Task: estimate the WC result for the (110) facet of zinc blende Si$_{0.5}$Ge$_{0.5}$ in F-43m, cubic (3.9 Å film, hydrogen-capped).
Answer: electron affinity 2.6 eV

Q: What does optB88-vdW give for an atomically thin sheet of alpha-germanium selenide (2 layers)?
A: The electron affinity is 3.7 eV.
Measurements on GeSe (Pnma) find an electron affinity of 4.27 eV (ionisation energy less the band gap).